zinc gallium tin phosphide (Zn7Ga11Sn7P25) (P1) / r2SCAN meta-GGA / density: 4.37 g/cm³ / energy above competing phases: 7 meV/atom / cohesive energy: 3.36 eV/atom
cobalt gallium tin sulfide (Co3GaSnS2) (R-3m) / DFT (PBE) / magnetic moment: 0.00 μB per atom
LiNiVF6 (P42nm), element: Li / r²SCAN+U / energy above rivals once emptied of Li: 31 meV per atom
sodium iron sulfide (NaFeS2) (R3) / the learned potential PET-OMATPES, at its own relaxed structure and not DFT's / volume by a learned potential: 26.47 Å³ per atom / formation energy by a learned potential: -0.719 eV per atom / energy above rivals by a learned potential: 135 meV per atom; vs lab value: NaFeS2 (I222): volume 22.84 Å³/atom (diffraction)
KInZrS4 (P21/m) / r2SCAN meta-GGA / calculated band gap: 1.43 eV
cesium gold sulfide (CsAu3S2) (P-3m1) / r²SCAN+rVV10 / volume: 27.8 Å³ per atom; vs lab value: volume 28.11 Å³/atom (diffraction)
rubidium sodium gadolinium chloride (Rb2NaGdCl6) (Fm-3m) / r²SCAN+rVV10 / bulk modulus: 24 GPa
francium gold oxide (FrAuO2) (Cmcm) / r2SCAN meta-GGA / magnetic moment: 0.00 μB per atom